Calculated properties

hcp Ta (P63/mmc, No. 194) / r2SCAN / volume 18.5 Å³ per atom [expt.: Ta (P-421m): volume 18.41 Å³/atom (diffraction)]
GaAlNAs (P3m1, No. 156), +1.5% uniaxial strain along [1-100] / rev-vdW-DF2 / volume 17.2 Å³ per atom
Ga3ScO6 (R32) / MACE-MPA-0+D3(BJ) (machine-learned potential) / volume 10.3 Å³ per atom
Lu2Ge2O5 (P-3m1, No. 164), at 8 GPa / SevenNet-l3i5 (machine-learned potential) / volume 13.1 Å³ per atom